{"compound": "Cd2SSe (11-20) surface", "space_group": "P3m1", "system": "slab thickness = 8.6 Å", "method": "PBE+D3(BJ)", "calculated band gap [eV]": 1.70}
{"compound": "InAlPAs", "space_group": "R3m", "system": "(11-20) surface, 8.2 Å film", "method": "PET-MAD-S 1.6 (machine-learned potential)", "surface formation energy [J/m2]": 0.70}
{"compound": "nickeline (NiAs)", "space_group": "P63/mmc", "method": "PBEsol", "atomic volume [A^3/atom]": 13.9, "lab value": "volume = 14.07 Å³/atom (diffraction)"}
{"compound": "Sn2GeSiO8", "space_group": "Pmmm", "method": "rigid-ion Morse (force field)", "remark": "doubtful: the cell and its end members may not have kept one structure", "alloy formation enthalpy from the Pmmm parent compounds Ge3SiO8 and Sn3SiO8 [meV per atom]": -8.304}
{"compound": "hexagonal Na3Sb", "space_group": "P63/mmc", "system": "neutral O interstitial, 24-atom cell, Na-rich", "method": "r2SCAN", "ΔE_f [eV]": -2.21}
{"compound": "Cs4AgAu3O4", "space_group": "Fmm2", "method": "r2SCAN+rVV10", "bulk modulus B_0 [GPa]": 29}
{"compound": "In4GaAlAs6", "space_group": "P3m1", "system": "Si_In center (site 3 of 4), sublattice concentration 1/12", "method": "LDA", "substitution energy [eV]": 0.79}
{"compound": "tetragonal Ba-122 (1 0 1) surface", "space_group": "I4/mmm", "system": "slab thickness = 7.6 Å", "method": "r2SCAN", "remark": "doubtful", "DOS within ~0.2 eV of E_F [states/eV per atom]": 0.918}
{"compound": "Ga2TeSe", "space_group": "R3m", "system": "ultrathin sheet, 1-layer-thick film", "method": "PBE+D3", "remark": "doubtful", "electron affinity χ [eV]": 3.58}
{"compound": "In2Ga2AlAs5 (11-20) surface", "space_group": "R3m", "system": "slab thickness = 4.1 Å", "method": "PBEsol", "ionisation energy [eV]": 5.29}
{"compound": "SnSi2Ge3", "space_group": "P3m1", "system": "Al_Sn center, sublattice concentration 1/4", "method": "LDA", "DOS within ~0.4 eV of E_F [states/eV per atom]": 0.116}
{"compound": "Hf2ZrTiS8", "space_group": "P2/m", "system": "ultrathin sheet, 2 layers thick", "method": "HSE06", "calculated direct gap E_g,dir [eV]": 1.532}
{"compound": "RhCo", "system": "(001) slab, ~8 Å thick ({10-11} of the parent hexagonal lattice), outermost Co replaced by Pt", "method": "r2SCAN", "magnetic moment [μ_B/atom]": 0.90}
{"compound": "PtCu2Al2 (0 0 1) surface", "space_group": "C2/m", "system": "slab thickness = 13.4 Å", "method": "PET-OMat-S (machine-learned potential)", "surface formation energy [J/m2]": 1.51}
{"compound": "L12 CuNi3 (1 1 1) surface", "system": "slab thickness = 6.0 Å", "method": "PBEsol", "mean NN distance [Å]": 2.436, "vertical distance between the film's topmost and bottommost nuclei [Å]": 4.111, "minimum interatomic distance [Å]": 2.430}
{"compound": "silver bismuth disulfide", "space_group": "R-3m", "system": "Ag_Bi⁰ center, pure-element reservoirs, 28-atom supercell", "method": "PET-OMat-S (machine-learned potential)", "ΔE_f [eV]": 1.16}